DFT results

According to MACE-MPA-0 (machine-learned potential), a neutral Ru vacancy (next to 4 Al, 1 Ta and 3 Ti) in TiTa2Ru6Al3 (P-3m1) (36-atom cell, from the pure elements) has a formation energy of 2.67 eV.

At the BLYP level, RuRh2 (P-3m1) shows a theoretical band gap of 0.00 eV.

When Bi2CuO4 (P4/ncc) is measured, the ordered moment is 0.93 μB (for Cu, 1.5 K, neutron powder diffraction). According to TASK, kusachiite (copper bismuthate) (remark: not the ground state) has a largest spin moment on one atom of 0.596 μB.

According to r²SCAN, Ca2Cu3Zn (Fmmm) has a lattice constant a of 7.889 Å, a lattice constant b of 8.396 Å and a lattice constant c of 14.52 Å.

According to r²SCAN, Ti13Si3 (Pmm2) has a lattice constant a of 4.530 Å, a lattice constant b of 5.803 Å and a lattice constant c of 9.681 Å.

At the PBEsol level, a (110)-oriented surface of In8Sn (I4/mmm) (20.4 Å film) shows a surface energy of 0.49 J/m2.

At the HSE06 level, the V(Ca)^0 defect in Ca2PdCu4Ge3 (P-4m2) (30-atom cell, from the pure elements) (remark: doubtful: it includes the strain energy of another functional's geometry) shows a formation energy of 3.55 eV.

According to GAM, Rb2NiH4 (I4/mmm) (remark: without LO-TO splitting) has a highest zone-center phonon of 1684 cm-1.